Calculated properties

When Ga₂Se₂Te (No. 166) (+1% biaxial strain in the (0001) plane, other dimensions held) is calculated with LDA, the DOS near EF (about ±0.2 eV) is 0.311 states/eV per atom, the strain energy Es is 2.188 meV atom⁻¹ and the mean in-plane stress σ∥ (positive = tensile) is 1.566 GPa.

When orthorhombic P₂W is calculated with r2SCAN-L, the DOS near EF (about ±0.2 eV) is 0.179 states/eV per atom.

When InAl2PBi2 (P3m1) is calculated with WC, the DOS near EF (about ±0.2 eV) is 0.124 states/eV per atom.

We ran LDA on BiS₄Tl₃ (No. 139) and found that its DOS near EF (about ±0.2 eV) is 0.420 states/eV per atom, its G_Hill is 18.49 GPa, its Hill-averaged Young's modulus is 50.25 GPa, its elastic stiffness c11 is 106.7 GPa, its elastic stiffness c12 is 51.14 GPa and its elastic stiffness c13 is 36.50 GPa.

When CuMo₅ (No. 65) (on the lattice of TiMo5) is calculated with WC, the DOS near EF (about ±0.2 eV) is 1.244 states/eV per atom.

When Ba₂O₆RuSc (No. 225) is calculated with vdW-DF-cx+U (remark: not the ground state), the DOS near EF (about ±0.2 eV) is 0.308 states/eV per atom, the spin polarisation near the Fermi level is 41.32 % and the largest local magnetic moment (spin contribution) is 1.675 μB. As measured, Ba2O6RuSc (Fm-3m) has an ordered moment of 2.04 μB (for Ru, 3 K, neutron powder diffraction).

We ran GGA-PBEsol on C₂GeSi₃ (No. 119) (-3% biaxial strain in the (100) plane) and found that its DOS near EF (about ±0.2 eV) is 0.151 states/eV per atom, its Drude plasma energy ħω_p averaged over directions is 4.255 eV, its orientationally averaged ρλ figure of merit is 23.06 10⁻¹⁶ Ω m², its strain energy Es is 17.71 meV atom⁻¹ and its mean in-plane stress σ∥ (positive = tensile) is -5.555 GPa.

When orthorhombic GeNi (-1.5% uniaxial strain along [010]) is calculated with LDA, the DOS near EF (about ±0.2 eV) is 0.329 states/eV per atom.

When Ta2VSiC4 (P3m1) is calculated with r²SCAN, the DOS near EF (about ±0.2 eV) is 0.514 states/eV per atom.

We ran GGA-PBEsol on AgRhSe2 (R-3m) and found that its DOS near EF (about ±0.2 eV) is 0.372 states/eV per atom, its ⟨vF⟩ is 3.113 10⁵ m/s, its G_Hill is 10.56 GPa, its Hill-averaged Young's modulus is 30.45 GPa, its elastic stiffness c11 is 108.9 GPa and its elastic stiffness c12 is 84.55 GPa.

We ran HSE on MnNiPtSc (No. 216) and found that its DOS near EF (about ±0.2 eV) is 0.427 states/eV per atom, its spin polarisation near the Fermi level is 0.66 %, its elastic stiffness c11 is 85.02 GPa, its elastic stiffness c12 is 144.8 GPa, its elastic stiffness c44 is 73.27 GPa and its largest local magnetic moment (spin contribution) is 4.439 μB.

When Hf₂IrPd (No. 225) (on the lattice of Hf2MnPd) is calculated with HSE, the DOS near EF (about ±0.2 eV) is 0.583 states/eV per atom and the ⟨vF⟩ is 5.465 10⁵ m/s.

When CoHf₄P (No. 97) is calculated with HSE, the DOS near EF (about ±0.2 eV) is 0.463 states/eV per atom.

We ran BEEF-vdW on LuMgZn (No. 189) and found that its DOS near EF (about ±0.2 eV) is 0.662 states/eV per atom.

We ran LDA on Cu2AgZn (P4/mmm) (on the lattice of Pd2AgZn) and found that its DOS near EF (about ±0.2 eV) is 0.298 states/eV per atom and its ⟨vF⟩ is 10.06 10⁵ m/s.

When PtS₃TeZr (No. 156) is calculated with rVV10, the DOS near EF (about ±0.2 eV) is 0.197 states/eV per atom, the G_Hill is 21.37 GPa, the Hill-averaged Young's modulus is 54.61 GPa, the elastic stiffness c11 is 116.0 GPa, the elastic stiffness c12 is 33.17 GPa and the elastic stiffness c13 is 19.18 GPa.

When Al₂Co₃V (No. 123) (+2.4% uniaxial strain along [001], other dimensions held) is calculated with PBEsol+SOC, the DOS near EF (about ±0.2 eV) is 0.762 states/eV per atom, the largest local magnetic moment (spin contribution) is 0.679 μB and the magnitude of the largest atomic orbital magnetic moment is 0.020 μB.

We ran WC on In₂Rh (No. 36) and found that its DOS near EF (about ±0.2 eV) is 0.448 states/eV per atom.

We ran GGA-PBEsol on Y2Ga2Se (R-3m) (remark: doubtful: the average over energy may be far from the value at the Fermi level itself, and can even change the other way) and found that its DOS near EF (about ±0.2 eV) is 0.247 states/eV per atom.

When VSi (P213) is calculated with HSE, the DOS near EF (about ±0.2 eV) is 0.319 states/eV per atom.

We ran HISS on Ta₃W₂ (No. 139) (on the lattice of Ta3Nb2) and found that its DOS near EF (about ±0.2 eV) is 0.774 states/eV per atom.

We ran LDA (VWN) on CuRhTaZn (No. 119) and found that its DOS near EF (about ±0.2 eV) is 1.050 states/eV per atom and its ⟨vF⟩ is 1.678 10⁵ m/s.

We ran v2-sregTM on Y2Ni2Te (P-6m2) (+1% biaxial strain in the (0001) plane) and found that its DOS near EF (about ±0.2 eV) is 1.179 states/eV per atom.

We ran MS0 on NbRu₅ (No. 189) and found that its DOS near EF (about ±0.2 eV) is 0.974 states/eV per atom.